Ca$_2$Cu$_3$AlPb$_4$ (P$\bar{4}$m2) by TM => density of electronic states g(E) within roughly 0.2 eV on either side of the Fermi level 0.358 states/eV per atom
In$_2$Ga$_5$As$_7$ (R3m) by PET-OMat-S+D3(BJ) (machine-learned potential) => lowest q = 0 optical phonon frequency ν$_{opt}$ (minus sign if imaginary) 28.14 1/cm
Zn$_6$Se$_4$TeS (C222) by DFT-LDA => enthalpy of formation -0.6 eV per atom
YGeTaO6 (P312), -3% biaxial strain in the (0001) plane, other dimensions held by r²SCAN (remark: doubtful) => m$_h$* (harmonic average over directions) 2.033 mₑ
ordered Zn$_{0.5}$Cd$_{0.5}$S$_{0.5}$Se$_{0.25}$Te$_{0.25}$ (Ama2) by r²SCAN => cell volume per atom 25 A^3/atom
RuAgCo (Pmm2) by r²SCAN => density of electronic states g(E) within roughly 0.2 eV on either side of the Fermi level 0.770 states/eV per atom, spin polarization near E$_F$ -40.58 %, largest atomic spin magnetic moment 2.126 Bohr magnetons
H4NiO2F2 (C2/m) by r2SCAN+rVV10 => crystal density 3.166 g/cm3, nearest-neighbor distance averaged over all atoms 1.249 Å, lattice constant a 6.176 Å, lattice constant b 7.543 Å, lattice parameter c 3.036 Å, β (conventional cell) 100.1 °
Os$_3$Ge (Pm$\bar{3}$m) by HSE => net magnetic moment μ 0.6 μB/atom
Co$_3$Al$_4$ (I4/mmm), +1.5% isotropic strain within the (001) plane by OFR2 => net magnetic moment μ 0.4 μB/atom
SiHBr3 (P63), at 8 GPa by DFT-LDA => cell volume per atom 20 A^3/atom
C$_3$Cl$_3$N$_3$ (C2/c) by r2SCAN+D3(BJ) => m$_h$* (harmonic average over directions) 1.571 mₑ
InS (Pnnm) by DD-r2SCANH => calculated energy band gap 2.3 eV [measured: band gap 1.9 eV (single crystal, 300 K, optical measurements)]
Mn$_2$S$_3$ (R$\bar{3}$c), 6 GPa by MACE-MPA-0 (machine-learned potential) => cell volume per atom 14 A^3/atom
Ba2CN2H2 (P-3m1) by B1WC (remark: without LO-TO splitting) => highest Γ-point phonon frequency 2116 1/cm
beta-SnSe (Cmcm), +3% biaxial strain in the (001) plane, other dimensions held by rVV10 (remark: doubtful) => m$_h$* (harmonic average over directions) 0.155 mₑ [measured: unstrained SnSe (orthorhombic, distorted NaCl, Pnma): hole mass 0.15 m_e]
NiSnPd$_3$Al (P$\bar{6}$m2) by HSE (remark: doubtful: it includes the strain energy of another functional's geometry) => enthalpy of formation -0.6 eV per atom
TiSe$_3$ (Cmcm), +2.4% isotropic strain within the (010) plane by GFN1-xTB (tight binding) => calculated energy band gap 0.0 eV
Ba$_2$PdS (Imma) by PET-OMat-S (machine-learned potential) => transverse sound velocity v$_t$ of the polycrystalline aggregate 1.880 km/s, θ$_D$^el 191.3 K
Cu$_2$HgTiSeTe$_3$ (Cm) by SevenNet-0 (machine-learned potential) => bulk elastic modulus 45 GPa
LiH$_3$O$_2$ (C2/m), +0.75% isotropic strain within the (001) plane by rev-vdW-DF2 => cell volume per atom 8 A^3/atom [measured: unstrained LiH3O2 (C2/m): volume 7.59 Å³/atom (diffraction)]
Ta$_2$Zn (Fmmm) by WC => optical reflectance for 589 nm light 54.09 %, refractive index at 589 nm 3.036, imaginary part of the refractive index at 589 nm 3.188, refractive index at 193 nm 1.384, imaginary part of the refractive index at 193 nm 2.567
Ti6CrAl5 (P2/m) by r²SCAN => density of electronic states g(E) within roughly 0.4 eV on either side of the Fermi level 0.807 states/eV per atom
YbRuS$_3$ (Pnma) by SevenNet-0 (machine-learned potential) (remark: doubtful: it relaxed to a cell whose proportions differ from the given one's by over 8%) => enthalpy of formation -1.0 eV per atom
KMnVF$_6$ (P312) by CHGNet 0.3.0 (machine-learned potential) => bulk elastic modulus 20 GPa